Calculations on schreibersite (triiron phosphide) with rev-vdW-DF2 yield a spin moment per Fe atom of 2.14 Bohr magnetons. When it is measured, the ordered moment is 2.12 μB (for Fe, neutron diffraction). With HSE06, we obtain for chalcopyrite TlCuSe$_{2}$ (with r2SCAN cell and atomic positions) a calculated band gap of 0.0 eV. With revPBE+D3, we obtain for EuZn2P2 (P-3m1) a mean atomic volume of 19 Å³ per atom. With rev-vdW-DF2, we obtain for B1 lead telluride a ΔH$_{f}$ of -0.4 eV atom⁻¹. When it is measured, the formation enthalpy is -70.7 kJ/mol (298 K). Calculations on CsCl-type TmZn with MS2 yield a mean atomic volume of 21 Å³ per atom. Measurements on it find a volume of 21.70 Å³/atom (diffraction). With rVV10, we obtain for BiCuOSe (bismuth copper oxyselenide) (P4/nmm, #129) an incompressibility of 75 GPa. In the lab, it shows a bulk modulus of 83 GPa (powder, synchrotron XRD in diamond anvil cell). Calculations on hexagonal perovskite Ba$_{5}$Nb$_{4}$O$_{15}$ (with r2SCAN cell and atomic positions) with PBE0 yield a calculated band gap of 4.9 eV. Measurements on it find a band gap of 3.78 eV (powder, diffuse reflectance). Calculations on InI (Cmcm) with BEEF-vdW yield a mean atomic volume of 42 Å³ per atom. Experiment gives it a volume of 37.20 Å³/atom (diffraction).